Simulation summary

W (space group Im3̄m), freestanding nanowire (growth direction [111], diameter 0.61 nm), 5 atoms per repeat by PBEsol on rescaled r2SCAN geometries => density of states at the Fermi level 0.990 states/(eV atom)
anatase TiO2 with 2 Y for Ti and 2 interstitial H in 8 formula units, lowest arrangement found, stress-free, space group P1, the ideal anatase cell's axes a ≤ b by DFT-LDA (remark: the same calculation in PBEsol on the r2SCAN+rVV10 structure missed its lab check; the anatase cell is partly reconstructed) => electronic dielectric constant along a 6.13, electronic dielectric constant ε∞ along b 5.28, optical permittivity ε∞ along c 5.59
pristine TiN(100), reaction Ru(EtCp)(dmpd) → Ru(dmpd)* + EtCp* (Ru(EtCp)(dmpd) = (2,4-dimethylpentadienyl)(ethylcyclopentadienyl)ruthenium) at a full inhibitor layer of butanethiol (bound by BuSH → C4H9S* + ½ H2; 5.6 per nm²), less one molecule per cell,, 1.78 nm² cell, gas at 10 Pa by transition-state theory on optB88-vdW//r2SCAN+rVV10 (remark: not checked against measurements; from a constrained structure, not a true saddle; its electronic state is in doubt; the final products' energy is unknown; the reference layer relaxed to a lower form; with estimated vibrations) => log10(net TOF / s⁻¹) at 150 °C, without competing reactions -69.0, log10(net TOF / s⁻¹) at 250 °C, without competing reactions -56.1, log10(net TOF / s⁻¹) at 350 °C, without competing reactions -47.2
initially bare amorphous InGaZnO4, after replacing 3.4 O per nm² by 2 Br each, removal of one surface atom as InBr3(g), 1.16 nm² cell by rev-vdW-DF2//r2SCAN+rVV10 (remark: not checked against measurements; a rebuilt layer, which a real surface needn't reach; an upper bound; one patch of a glass that a learned potential made) => energy of removal at the most favourable site found, using surface ligands where any are needed 3.58 eV
amorphous-phase Al₂O₃, θ(F) = 7.2 nm⁻², reaction Al* + 3 F* + 2 PMe3(g) → Al vacancy + AlF3(PMe3)2(g) at a top Al atom (originally bonded to 2 O and 2 F), 1.11 nm² cell by rev-vdW-DF2//r2SCAN+rVV10 (remark: not checked against measurements; one patch of a glass that a learned potential made; the surface is metastable, as it has a lower form) => overall energy of reaction per atom etched 0.70 eV
WCl₆ on hydroxylated α-cristobalite SiO₂(101) with 4.9 Q3 silanols per nm², coverage 0.61 per nm², intact by r2SCAN+rVV10 => shortest hydrogen bond donated by surface O-H groups, H···Cl distance 2.34 Å, maximum change in W–Cl bond length upon adsorption 0.038 Å
gas-phase reaction e + Hf(NCO)₂ → NCO⁺ + Hf(NCO) + 2e by ωB97M-V//ωB97X-D3(BJ) (remark: not checked against measurements) => thermochemical reaction threshold ΔE(0 K) 17.00 eV
bixbyite In₂O₃, Mg_In–V_In complex, charge -1, spin 1/2, on the In site with 6 O at a mean 2.18 Å and the In site with 6 O at a mean 2.19 Å, about C1 symmetry by DD-PBE0 on HSE06 geometries => sum of In atomic spin populations 0.00 electrons, sum of Mg atomic spin populations 0.00 electrons, sum of O atomic spin populations 1.00 electrons
(2×2)-O/Ru(0001) (0.25 ML, hcp hollow), surface Ru atom (bonded to H and 9 Ru; 1.2 Å below the adsorbate-free surface's top heavy atom; one of 2 alike) beside intact adsorbed Ta(NMe2)5, coverage 0.99 per nm² by PBEsol ΔSCF on r2SCAN+rVV10 geometries (remark: its lab check passed, but had no case like this) => binding energy Eb of the ruthenium 3d5/2 level with respect to the Fermi energy after calibration to one experimental line 279.60 eV, Ru 3d5/2 BE shift from the substrate signal -0.39 eV
A15 Nb₃Al (space group Pm3̄n) by r2SCAN+rVV10//rev-vdW-DF2 => E_f -0.22 eV/atom [experiment: formation enthalpy = -77 kJ/mol (powder, 298 K, Knudsen effusion vapour pressure)]
oxidation of the Ge–H bond in the Ge cluster model GeH(GeH₃)F-H by H₂O₂ in aqueous solution, 3 further explicit waters, etchant at 1 mol/L, multistep oxidation by B3LYP-D4/C-PCM (remark: this method missed its lab check; ωB97M-V's barriers for Ge and SiGe are far above those from measured etch rates) => increase in Gibbs energy at 25 °C across the pair of points setting the barrier in ωB97M-V 131.2 kJ/mol
C substituting for Si at the (211) twin boundary in C11b WSi2, substituting for Si 3.5 Å from the boundary plane, one solute atom per 0.85 nm² by r2SCAN meta-GGA (remark: not checked against measurements) => segregation energy from substitutional solution in the WSi₂ bulk (negative when the solute is bound) -0.27 eV
dissociative ionization of gas-phase CF₂BrI by electron impact to give CF₂Br⁺ + I + 2e⁻ by PBE0-D3(BJ)//ωB97X-D3(BJ) => thermochemical reaction threshold ΔE(0 K) 10.40 eV
single-layer MoS₂ after substitution of 2 O for each of 5.7 S atoms per nm², 1.40 nm² cell by r2SCAN+rVV10 (remark: a rebuilt layer, which a real surface needn't reach) => mean Bader charge of added O bonded to 3 Mo -1.02 e, mean O-Mo bond length for added O bonded to 3 Mo 2.075 Å
N loss from HCN* to give CH* and N* on N-terminated ε-TaN(101̄1) by harmonic transition-state theory on optB88-vdW//rev-vdW-DF2 (remark: the same calculation in rev-vdW-DF2 missed its lab check on barriers; the barrier may be too low, as DFT didn't follow the whole path) => base-10 logarithm of the forward reaction rate constant in s⁻¹ at 200 °C -7.6, base-10 logarithm of the forward reaction rate constant in s⁻¹ at 300 °C -3.9, base-10 logarithm of the forward reaction rate constant in s⁻¹ at 400 °C -1.3, lg(k_rev/s⁻¹) at 300 °C, site-normalised, unit coverages -9.4, log10 of the reaction probability per gas-surface collision at 300 °C 0.0
gaseous WF2, name: tungsten difluoride by ωB97M-V//ωB97X-D3(BJ) (remark: a ground state's spin is unsure) => energy change of the cation on relaxation from the neutral geometry -0.10 eV, ΔE for anion relaxation from the neutral equilibrium structure -0.30 eV